Within GGA-PBE, InGa2AlO6 (Cm) (+1.6% biaxial (001) strain at constant perpendicular cell length) (remark: doubtful) is found to have a hole effective mass m_h* harmonically averaged over directions of 1.891 m_0. Within DFT-LDA, Tl2Au2SnS4 (Ibam) is found to have a hole effective mass m_h* harmonically averaged over directions of 0.980 m_0. Within PBE+D3(BJ), InSeBr (Pnma) is found to have a calculated density of 4.874 g/cm^3, a mean NN distance of 2.698 Å, a lattice parameter a of 9.911 Å, a b of 3.841 Å, a lattice parameter c of 9.797 Å and a mean In-site bond distance (CN = 5) of 2.711 Å. In experiments on InSeBr (CdCl2 type, R-3m), the density is 5.11 g/cm³ (experimental density, not X-ray). Within r²SCAN, Zr4GeAs7 (Pm) is found to have an average distance from the As site to the atoms in its nearest-neighbour shell of 2.830 Å. K2PtC2 (P-3m1) was studied in PET-OMat-S (machine-learned potential), where its volume per atom equals 24.6 Å³/atom. Within PET-MAD-S 1.6 (machine-learned potential), YInN2 (P4/mmm) is found to have a single-crystal elastic constant C44 of 105.0 GPa. Within GGA-PBEsol, AgCoAsCl (R3m) is found to have an electron effective mass m* of 0.52 m_0. CdZnS2 (P3m1) (under biaxial strain of -2.4% in the (10-10) plane) was studied in r²SCAN, where its hole effective mass m_h* harmonically averaged over directions equals 0.576 m_0, its E_strained − E_unstrained equals 9.289 meV atom⁻¹ and its average in-plane normal stress (+ tensile, − compressive) equals -2.610 GPa. Within GGA-PBEsol, AgCu2Bi (F-43m) is found to have a volume per atom of 17.3 Å³/atom. Cr5Cu4Ge4 (I4/m) was studied in GGA-PBE, where its lattice parameter a equals 9.732 Å and its lattice parameter c equals 3.784 Å. Co4TiZrSi4 (C2/m) was studied in MACE-MPA-0 (machine-learned potential), where its volume per atom equals 13.3 Å³/atom. Within GGA-PBEsol, Sc3GaN4 (R-3m) (+1.5% [11-20] uniaxial strain) is found to have an E_strained − E_unstrained of 2.355 meV atom⁻¹ and a uniaxial normal stress (compression negative) of 4.759 GPa. Within AM05, In3GaAsSb3 (Pmm2) is found to have a formation energy per atom of -0.12 eV/atom. Within GGA-PBE, RbAu3Se2 (P-3m1) (+0.75% [0001] uniaxial strain) is found to have a mean ε_trans of -0.216 %. Within rSCAN, ScGaO3 (C2/m) (remark: doubtful: it includes the strain energy of another functional's geometry) is found to have a formation energy per atom of -2.93 eV/atom. Within DFT-LDA, Th2BiN2 (I4/mmm) (at 4 GPa) is found to have a density of electronic states g(E) within roughly 0.2 eV on either side of the Fermi level of 0.179 states/eV per atom. Within GGA-PBE, Sn2TiTaO6 (P4/mmm) is found to have a density of electronic states g(E) within roughly 0.2 eV on either side of the Fermi level of 0.344 states/eV per atom. BiAl3O6 (Pm) was studied in SevenNet-l3i5 (machine-learned potential), where its formation energy per atom equals -2.40 eV/atom. Within r²SCAN, KN3 (P4/mmm) is found to have a calculated E_g^dir of 3.994 eV. Ga5AlN6 (Cm) (pressurized to 2.5 GPa) was studied in GGA-PBE, where its d_max from Ga to its first coordination shell equals 1.980 Å and its relative volume change equals -1.377 %. Ge2N2O (Cmc21) (-1% [001] uniaxial strain) was studied in MACE-MPA-0 (machine-learned potential), where its E_strained − E_unstrained equals 0.843 meV atom⁻¹ and its uniaxial normal stress (compression negative) equals -1.899 GPa. L10 NiFe (P4/mmm) was studied in GGA-PBEsol, where its net magnetic moment μ equals 1.62 μB/atom. Experimentally, Fe0.5Ni0.5 (alloy, Fm-3m) has a saturation moment per atom of 1.56 μB (single crystal, 300 K, disordered, volume magnetization). VW2N3 (R32) was studied in DFT-LDA, where its volume per atom equals 9.4 Å³/atom. Within PET-OMat-S+D3(BJ) (machine-learned potential), VCoSi (F-43m) (+1% uniaxial strain along [001]) is found to have a lowest zone-center optical phonon frequency (negative if imaginary) of 307.6 cm^-1. Within rigid-ion Morse (force field), SnGeO4 (Cmmm) (under biaxial strain of -1.5% in the (010) plane) (remark: without LO-TO splitting) is found to have a highest-frequency Γ mode without LO–TO splitting of 951 cm^-1. GeSi4C4Sn (P3m1) (+2% biaxial strain in the (10-10) plane, other dimensions held) was studied in r²SCAN, where its density of electronic states g(E) within roughly 0.2 eV on either side of the Fermi level equals 0.101 states/eV per atom and its average in-plane normal stress (+ tensile, − compressive) equals 7.458 GPa. In2GaAlN4 (P3m1) (+1.2% [0001] uniaxial strain) was studied in GGA-PBEsol, where its mean ε_trans equals -0.305 %. HfMo3S8 (P-6m2) was studied in GGA-PBE, where its density of electronic states g(E) within roughly 0.4 eV on either side of the Fermi level equals 0.097 states/eV per atom. LiW3S6 (P-3m1) was studied in GFN1-xTB (tight binding) (remark: without LO-TO splitting), where its highest-frequency Γ mode without LO–TO splitting equals 393 cm^-1. GeSb2Se2Te2 (I-4m2) was studied in PET-MAD-S 1.6 (machine-learned potential), where its volume per atom equals 29.6 Å³/atom. Within PBE+U, double perovskite Sr2FeWO6 is found to have a largest single-site spin moment (m_max) of 3.740 Bohr magnetons. When Sr2FeWO6 (P21/c) is measured, the ordered moment is 3.86 μB (for Fe, 10 K, neutron powder diffraction). Within GGA-PBEsol, GaScAl2O6 (Pmma) (Pmma configuration, 33% heteroatomic pairs) is found to have a volume per atom of 9.4 Å³/atom.